Computed values

* AlScN2 (P3m1): B3LYP calculated band gap 2.10 eV
* GaSb (I4mm), at 1.5 GPa: r2SCAN+SOC calculated band gap 0.00 eV; vs measured: GaSb (phase not stated) at ambient pressure: band gap 0.67 eV (near room temperature)
* AlInN2 (P3m1): LAK mean atomic volume 13.2 Å3/atom
* Mn3K2Rb2O6 (C2/m): PBE+U magnetization M 0.85 μB/atom
* LaNiO3 (R-3c): r2SCAN meta-GGA density of electronic states g(E) within roughly 0.2 eV on either side of the Fermi level 0.115 states/eV per atom, spin polarisation in the vicinity of the Fermi level 99.99 %, highest spin magnetic moment among all atomic sites 0.982 Bohr magnetons
* HfSi2O6 (C222), at 12 GPa: GGA-PBE unit-cell parameter a 5.060 Å, length of lattice vector b 9.148 Å, cell length c 5.873 Å, density ρ 4.039 g/cm^3, mean NN distance 1.629 Å, shortest bond length from Si to its first coordination sphere 1.583 Å
* orthorhombic lutetium chromite: LDA+U (remark: not the ground state) magnetization M 0.60 μB/atom
* Ga5ScN6 (R3): GGA-PBEsol mean atomic volume 11.8 Å3/atom
* TiWV2O8 (Pm): GGA-PBEsol density of electronic states g(E) within roughly 0.4 eV on either side of the Fermi level 0.407 states/eV per atom, spin polarisation in the vicinity of the Fermi level 59.59 %, highest spin magnetic moment among all atomic sites 1.479 Bohr magnetons
* In2AlGaO6 (R3): GGA-PBEsol mean atomic volume 10.6 Å3/atom
* Mo2HfSi6 (C222): GGA-PBEsol (remark: doubtful: the average over energy may be far from the value at the Fermi level itself, and can even change the other way) density of electronic states g(E) within roughly 0.2 eV on either side of the Fermi level 0.284 states/eV per atom
* Al2YLaO6 (Imm2): DFT-LDA (remark: doubtful: it includes the strain energy of another functional's geometry) formation enthalpy -3.69 eV/atom
* Ge2SSe, 2D form, under an in-plane biaxial strain of +2.4%: HSE06@PBE calculated band gap 1.99 eV
* NiAs-type chromium antimonide (P63/mmc): GGA-PBE density of electronic states g(E) within roughly 0.2 eV on either side of the Fermi level 0.553 states/eV per atom, mean magnitude of the group velocity on the Fermi surface 4.672 10⁵ m/s, spin polarisation in the vicinity of the Fermi level 33.98 %, highest spin magnetic moment among all atomic sites 2.856 Bohr magnetons; vs measured: ordered moment 2.5 μB (for Cr, 5 K, neutron powder diffraction)
* TaAs (Fm-3m): GGA-PBE density of electronic states g(E) within roughly 0.2 eV on either side of the Fermi level 0.761 states/eV per atom, mean magnitude of the group velocity on the Fermi surface 6.271 10⁵ m/s, arithmetic mean of the Voigt and Reuss shear moduli 46.88 GPa, VRH Young's modulus 127.8 GPa
* HfZrSnO6 (P3m1): GGA-PBE density ρ 8.031 g/cm^3, mean NN distance 2.200 Å, unit-cell parameter a 3.575 Å, cell length c 9.047 Å, average distance from the Sn site to its 8 nearest neighbors 2.221 Å
* Pb2ZrTiO6 (PZT 50/50) (P4/mmm), initialized in the P4/mmm phase: SevenNet-l3i5 (machine-learned potential) (remark: without LO-TO splitting) highest-frequency Γ mode without LO–TO splitting 764 1/cm
* ilmenite-type zinc metagermanate, at p = 4.5 GPa: DFT-LDA calculated band gap 2.66 eV
* PbCdTi2 (Pmmm): GGA-PBE vt (polycrystal) 2.228 km s⁻¹, Debye characteristic temperature from elastic data 273.2 K
* MgSr (Pm-3m): GGA-PBE K0 20 GPa
* ReMo4 (C2/m), -1% isotropic strain within the (001) plane: GGA-PBEsol maximum distance from Mo to its first-shell neighbors 2.734 Å, ε⊥ (normal to the (001) plane) 0.992 %
* Mo2SSe3, 2D form, +4% uniaxial strain along the shortest lattice vector, other dimensions fixed: Stillinger-Weber (force field) lowest optical phonon frequency at Γ (imaginary shown as negative) 123.9 1/cm
* skutterudite cobalt triphosphide, +1.5% isotropic strain within the (111) plane: GGA-PBE mean atomic volume 14.7 Å3/atom; vs measured: unstrained CoP3 (Im-3): volume 14.33 Å³/atom (diffraction)
* PtIrGeSi (Pm): GGA-PBE density ρ 12.97 g/cm^3, mean NN distance 2.436 Å, unit-cell parameter a 5.541 Å, length of lattice vector b 3.645 Å, cell length c 6.185 Å, cell angle beta (conventional cell) 90.19 °